Calculated properties

ilmenite-type MnGeO3 (R-3) by PBE+U -> volume 11 Å³/atom; vs experiment: MnGeO3 (Pbca): volume = 12.20 Å³/atom (diffraction)
MnAs2O4 (I-4) by r2SCAN+U -> volume 19 Å³/atom
perovskite RbMnF3 (Pm-3m) by r2SCAN+U -> volume 15 Å³/atom
Cr₃O₄ (trichromium tetroxide) (Immm) by r2SCAN+U -> volume 10 Å³/atom